Computed values

Within MACE-MPA-0 (machine-learned potential), trigonal Sn3Sr2BaO9 [P-3m1, no. 164] is found to have a single-crystal elastic constant C44 of 83.46 GPa, a Poisson's ratio (Hill) of 0.256, a polycrystalline longitudinal sound velocity of 6.175 km s⁻¹, a shear sound speed (polycrystalline) of 3.536 km s⁻¹ and a Debye temperature from elastic constants of 483.6 K. Within DFT-PBEsol, a sheet of TiVS4 (on the lattice of HfVS4) is found to have an E_vac − EF of 5.96 eV. Within MACE-MPA-0 (machine-learned potential), hexagonal Bi4Co6Li [P-6m2, no. 187] is found to have a single-crystal elastic constant C11 of 113.7 GPa, a single-crystal elastic constant C12 of 118.6 GPa, a single-crystal elastic constant C13 of 65.64 GPa, a single-crystal elastic constant C33 of 96.96 GPa and a single-crystal elastic constant C44 of 20.94 GPa. monoclinic Sn4Ni3 [C2/m, no. 12] (uniaxially strained by -1% along [001]) was studied in DFT-PBEsol, where its average DOS within approximately ±0.2 eV of the Fermi level equals 0.409 states/eV per atom, its strain-induced change in total energy equals 0.788 meV atom⁻¹ and its axial stress under uniaxial loading (tensile positive) equals -1.401 GPa. Within DFT-PBE, GeSc2SeTe3 [Imm2] (-1.2% biaxial strain in the (001) plane) is found to have a unit-cell edge length a of 5.742 angstrom, a b-axis length of 5.820 angstrom, a c-axis lattice parameter of 11.58 angstrom, a ρ_calc of 5.356 g/cc, an average distance from each atom to its closest neighbor of 2.772 angstrom and a distance from selenium to the closest atom in its first coordination shell of 2.565 angstrom. MgAgAs-type NiLuSb was studied in DFT-PBE, where its Poisson's ratio (Hill) equals 0.239, its polycrystalline longitudinal sound velocity equals 4.311 km s⁻¹, its shear sound speed (polycrystalline) equals 2.523 km s⁻¹ and its Debye temperature from elastic constants equals 303.0 K. When NiLuSb (F-43m) is measured, the longitudinal speed of sound is 4.5 km/s (polycrystal, 295 K, ultrasonic pulse measurement) and the transverse speed of sound is 2.585 km/s (polycrystal, 295 K, ultrasonic pulse measurement). Within PET-OMat-S (machine-learned potential), CdHgSTe [P2] (+3% biaxial strain in the (100) plane) is found to have a strain-induced change in total energy of 9.057 meV atom⁻¹ and a ⟨σ∥⟩ (tension positive) of 1.603 GPa. Within PET-OMat-S (machine-learned potential), Ta2W2MoN5 [C2] (at 4 GPa) is found to have a volume per atom of 10.5 A^3/atom. tetragonal ordered Hf0.5Zr0.5O2 [I4_1/a, no. 88] was studied in PET-MAD-S 1.6 (machine-learned potential), where its volume per atom equals 11.2 A^3/atom. ScBi2AlO6 [R3] was studied in DFT-PBEsol, where its hole effective mass (harmonic mean over directions) equals 1.078 m_e. Within PBE+D3(BJ), trigonal ordered HfSe1.5Te0.5 [P3m1, no. 156] (P3m1 atomic arrangement with 25% mixed pairs) is found to have a volume per atom of 25.3 A^3/atom. Ir2NiCuAl8 [C222] was studied in DFT-PBEsol, where its ρ_calc equals 6.710 g/cc, its average distance from each atom to its closest neighbor equals 2.523 angstrom, its unit-cell edge length a equals 5.035 angstrom, its b-axis length equals 8.426 angstrom, its c-axis lattice parameter equals 8.430 angstrom and its Ni-site bond length averaged over the 10 nearest neighbours equals 2.524 angstrom. monoclinic ordered In0.5Ga0.5S0.5Te0.5 [Pm, no. 6] (biaxial ε∥ = +0.8%, (001) plane) was studied in DFT-r2SCAN, where its hole effective mass (harmonic mean over directions) equals 1.431 m_e. Within DFT-PBEsol, NaCl-type RbBr is found to have a volume per atom of 39.5 A^3/atom. Experimentally, it has a volume of 40.65 Å³/atom (diffraction). BaSrFe4Se6 [Amm2] (no spin) was studied in DFT-PBE, where its unit-cell edge length a equals 5.340 angstrom, its b-axis length equals 8.989 angstrom, its c-axis lattice parameter equals 11.14 angstrom, its ρ_calc equals 5.724 g/cc and its average distance from each atom to its closest neighbor equals 2.464 angstrom. tetragonal TiPbN2 [P4/nmm, no. 129] was studied in DFT-PBEsol, where its volume per atom equals 14.1 A^3/atom. Within DFT-PBEsol, NiAs-type VS is found to have a ρ_calc of 5.393 g/cc, an average distance from each atom to its closest neighbor of 2.354 angstrom, a unit-cell edge length a of 3.119 angstrom, a c-axis lattice parameter of 6.066 angstrom and a S-site bond length averaged over the 6 nearest neighbours of 2.354 angstrom. When it is measured, the density is 4.89 g/cm³ (hexagonal, theoretical density) and a = 3.34, c = 5.79 Å (hexagonal). Within DFT-PBEsol, cubic NbKO3 is found to have a softest optical mode frequency at q = 0 (negative if unstable) of -196.8 1/cm. A 2D sheet of MoSTe was studied in DFT-PBE (remark: doubtful), where its VBM depth below vacuum equals 4.39 eV. Within DFT (LDA), cubic ZnAg [Fd-3m, no. 227] (fixed AgCd cell) is found to have an average DOS within approximately ±0.2 eV of the Fermi level of 0.271 states/eV per atom and a mean Fermi speed of 13.34 10⁵ m/s. A 2D sheet of ordered In0.375Ga0.625Se (both in-plane lattice constants changed by +1%) was studied in HSE06@PBE, where its VBM depth below vacuum equals 6.19 eV. Within HSE06@PBE, MgCd3Te4 [Cm] is found to have a calculated lowest direct bandgap of 1.880 eV. orthorhombic CuLaSrO4 [Cmmm, no. 65] was studied in rSCAN (remark: doubtful: the average over energy may be far from the value at the Fermi level itself, and can even change the other way), where its average DOS within approximately ±0.4 eV of the Fermi level equals 0.258 states/eV per atom. orthorhombic CoPtFe2 [Pmmm, no. 47] was studied in MACE-MPA-0 (machine-learned potential), where its volume per atom equals 12.9 A^3/atom.